Calculations on GaAl2P2As (space group P3m1) with HSE06@PBE yield a calculated smallest valence-to-conduction band gap at the same k-point of 2.291 eV.
Calculations on Au3Ag3Sn2 (space group Pmm2) with DFT (PBEsol) yield a volume of 18.8 A^3/atom.
Calculations on NbHfGe2O8 (space group No. 115) with DFT (PBE) yield an average DOS within approximately ±0.4 eV of the Fermi level of 0.177 states/eV per atom.
Calculations on HfPtS4 (space group P3m1) with PET-OMat-S+D3(BJ) (machine-learned potential) yield a volume of 20.1 A^3/atom.
Calculations on B3N2P (space group No. 44) ([100] axis strained uniaxially by -1.6%) with mBJ (remark: doubtful) yield a hole conductivity effective mass (directional harmonic mean) of 0.403 m0.
With DFT (PBE), we obtain for a 2D form of ordered W0.5Mo0.5S2 an electron effective mass of 0.39 m0.
With TPSS, we obtain for Sr2HfPbO6 (space group P4/m) a calculated smallest valence-to-conduction band gap at the same k-point of 1.724 eV.
With DFT (LDA), we obtain for Zr2LaBaO6 (space group No. 225) (remark: without LO-TO splitting) a highest-frequency Γ mode without LO–TO splitting of 812 cm⁻¹.
In experiments on AgF2 (Pbca), the volume is 13.80 Å³/atom (diffraction). With PBE+D3(BJ), we obtain for AgF2 (silver(II) fluoride) (space group No. 14) a volume of 15.3 A^3/atom.
With DFT (PBEsol), we obtain for Zr2SnPb3O9 (space group No. 65) (remark: doubtful) a hole conductivity effective mass (directional harmonic mean) of 1.656 m0.
Experimentally, ZrCo (Pm-3m) has a volume of 16.09 Å³/atom (diffraction). Calculations on B2 ZrCo (space group Pm-3m) with DFT (LDA) (remark: doubtful) yield a volume of 14.9 A^3/atom.
Calculations on AlSc6YN8 (space group No. 12) ([001] axis strained uniaxially by +1.6%) with DFT (PBE) yield a distance from scandium to the furthest atom in its first coordination sphere of 2.355 Å and a mean ε_trans of -0.403 %.